Computed values

Formula	Symmetry	Case	experiment	Method	Remark	Result
Bi₂GeS₄	R-3m	n-type conduction	-	HSE06 + spin-orbit coupling	-	highest power factor normalised by the relaxation time at 900 K with a Seebeck coefficient of magnitude no less than 100 microvolts per K 10 ×10¹⁰ W/(m K² s)
Ba₂SnTe₃	C2/c	-	-	r2SCAN + spin-orbit coupling	-	relaxation-time-normalized electrical conductivity of the undoped crystal along its most conductive axis at 900 K 0.00059 ×10¹⁸ per Ω m s; second-highest principal conductivity over scattering time at 900 K without doping 9.8e-05 ×10¹⁸ per Ω m s; σ3/τ (undoped, 900 K) 6.1e-05 ×10¹⁸ per Ω m s
Mn₂CrTaO₆	R3	-	-	r2SCAN+U and HSE06	signs depend on the cell's orientation	e11 coefficient -0.02 C m⁻²; e14 coefficient -0.01 C m⁻²; e15 coefficient 0.12 C m⁻²; e22 coefficient 0.04 C m⁻²; e31 coefficient -0.16 C m⁻²; e33 coefficient 1.75 C m⁻²
ordered AgInTe₁.₅S₀.₅	C2	n-type conduction	-	r2SCAN + spin-orbit coupling	The undoped crystal's own electrons and holes change the coefficient by 10 μV/K or more up to 10¹⁸ per cm³ at 900 K, and the second set's often at heavier doping and lower temperature too. Those values hang on the gap, and on giving electrons and holes the same relaxation time. r2SCAN usually makes a gap too narrow. HSE06 gives these bands a gap of 0.94 eV	300 K Seebeck coefficient when doped to 1e+18 carriers per cubic centimeter -185 μV K⁻¹; 300 K Seebeck coefficient when doped to 1e+19 carriers per cubic centimeter -61 μV K⁻¹
Na₃Ca₃AlP₄	P6₃mc	-	-	r2SCAN	-	specific isochoric heat capacity cv at T = 298 K 0.739 J/g·K
Ti₂Pt₂InBi	I-42d	n-type conduction	-	r2SCAN + spin-orbit coupling	The undoped crystal's own electrons and holes change the coefficient by 10 μV/K or more up to 10¹⁸ per cm³ at 600 K and up to 10²⁰ at 900 K, and the second set's often at heavier doping and lower temperature too. Those values, of which some even have their sign reversed, hang on the gap, and on giving electrons and holes the same relaxation time	largest ratio of power factor to scattering time at 300 K 18 ×10¹⁰ W/(m K² s); largest ratio of power factor to scattering time at 600 K 28 ×10¹⁰ W/(m K² s); largest ratio of power factor to scattering time at 900 K 30 ×10¹⁰ W/(m K² s)
Ba₂Lu₂O₅	Ima2	-	-	r2SCAN	-	highest phonon frequency ω_max 665 1/cm; ωLO,max at Γ 658 1/cm; average phonon wavenumber 249 1/cm; Debye temperature from the first moment of the phonon density of states 477 K; width of the widest forbidden frequency range between phonon bands 41 1/cm; zero-point energy (ZPE) 46.2 meV/atom
hexagonal LiIO₃	-	-	volume = 13.44 Å³/atom (diffraction)	r2SCAN	-	volume 13.4 Å3/atom